Formula & Symmetry & System & experiment & Theory & Remark & Result \\
\hline
PdSnS$_2$Te & C2/m & - & - & r2SCAN+rVV10 & - & hole mass (harmonic mean over directions) 0.742 m_e \\
MgLuCu$_2$ & Cmcm & - & - & DFT (PBEsol) & - & lowest optical phonon at the zone centre (negative if imaginary) 57.94 cm⁻¹ \\
Ta16AlGa & C2/m & - & - & DFT (PBEsol) & - & volume 17.4 Å³ per atom \\
C$_2$H$_9$N$_5$S$_7$ & P$\bar{1}$ & - & - & HSE06+D3(BJ) & - & mean electron mass 2.85 electron masses \\
TiMnFePt & Pmmm & +2.4% uniaxial strain along [001] & - & MVS & doubtful & net moment 1.22 μB per atom \\
AlBSb$_2$ & R3m & +1.5% isotropic strain within the (10$\bar{1}$0) plane & - & MACE-MPA-0 (machine-learned potential) & - & energy relative to the unstrained cell 3.561 meV/atom; mean in-plane stress, positive in tension 1.591 GPa \\
Cu$_4$Ru$_2$NiAl$_9$ & P4mm & - & - & DFT (PBEsol) & - & volume 13.2 Å³ per atom \\
CdHg$_3$STe$_3$ & Pmm2 & - & - & PET-OMAD-S (machine-learned potential) & - & bulk modulus 43 GPa \\
distrontium stannate (Sr$_2$SnO$_4$) & P4$_2$/ncm & +1% uniaxial strain parallel to [001] & unstrained Sr2SnO4 (Cmce): optical gap 4.6 eV (roughly, at an unstated temperature, by optical absorption) & r2SCAN meta-GGA & - & calculated smallest direct gap 3.534 eV \\
Y$_3$CuAg$_2$Ga$_3$ & P$\bar{6}$2m & - & - & r2SCAN meta-GGA & - & density 6.908 g/cm³; mean distance to the nearest neighbour 2.749 Å; lattice constant a 7.221 Å; lattice constant c 4.019 Å; mean distance from the Ga site to its 6 nearest neighbours 2.777 Å \\
MgZnW2O8 & P2 & - & - & CHGNet 0.3.0 (machine-learned potential) & - & shear modulus (Hill average) 37.60 GPa; Young's modulus (Hill average) 101.4 GPa; Poisson's ratio (Hill average) 0.348; longitudinal speed of sound in a polycrystal 4.792 km/s; transverse speed of sound in a polycrystal 2.313 km/s; elastic Debye temperature 342.6 K \\
MgHg$_4$Zn$_3$Se$_8$ & P3m1 & in the unit cell of MgHg$_4$Zn$_3$S$_8$ & - & HSE06 hybrid DFT & - & calculated band gap 1.18 eV \\
Hf$_3$GaC & Pm$\bar{3}$m & - & - & HSE06 hybrid DFT & - & density of states within about 0.2 eV of the Fermi level 0.358 states/eV per atom \\
Nb6C & P-31m & - & - & DFT (PBEsol) & - & volume 16.4 Å³ per atom \\
cesium tribromogermanate (CsGeBr$_3$) & P4/mmm & - & - & r2SCAN meta-GGA & - & volume 34.1 Å³ per atom \\
BaBiSbO$_6$ & P312 & - & - & DFT (PBEsol) & - & energy of formation -1.74 eV per atom \\
CsCl-type MnPd & - & -3% isotropic strain within the (111) plane & unstrained MnPd (P4/mmm): ordered moment 4.4 μB (for Mn, neutron diffraction) & WC & not the ground state & density of states within about 0.2 eV of the Fermi level 0.609 states/eV per atom; spin polarisation near the Fermi level -56.16 %; largest spin moment on one atom 3.727 μB; energy relative to the unstrained cell 27.57 meV/atom; mean in-plane stress, positive in tension -10.23 GPa \\
Bi2WO6 & C2/m & - & - & DFT (PBEsol) & doubtful & mean electron mass 2.22 electron masses \\
CaTl$_2$MoWO$_8$ & R3m & - & - & HSE06 hybrid DFT & - & density 6.201 g/cm³; mean distance to the nearest neighbour 1.937 Å; lattice constant a 6.101 Å; lattice constant c 21.35 Å; mean distance from the Ca site to its 6 nearest neighbours 2.471 Å \\
zinc carbodiimide (ZnCN$_2$) & P6$_3$/mmc & - & - & TASK & - & calculated smallest direct gap 3.006 eV \\
Fe$_8$GaP$_4$ & I4/m & - & - & HSE06 hybrid DFT & - & calculated band gap 0.00 eV \\
C$_2$H$_8$N$_2$ & P2$_1$/c & at p = 1 GPa & - & HSE06+D3 & - & longest distance from C to its first shell of neighbours 1.094 Å; change in volume -6.325 % \\
tetragonal TiRh & - & +4.5% [100]/[001] shear strain & - & SCAN & - & density of states within about 0.2 eV of the Fermi level 1.048 states/eV per atom; mean Fermi velocity 3.747 10⁵ m/s; energy relative to the unstrained cell 4.962 meV/atom; shear stress 2.616 GPa \\
CaNi$_2$As$_2$ & P4/nmm & -3% isotropic strain within the (001) plane & - & r2SCAN meta-GGA & - & lattice constant a 3.998 Å; lattice constant c 9.835 Å; density 6.492 g/cm³; mean distance to the nearest neighbour 2.499 Å; shortest distance from Ni to its first shell of neighbours 2.354 Å; longest distance from Ni to its first shell of neighbours 2.391 Å \\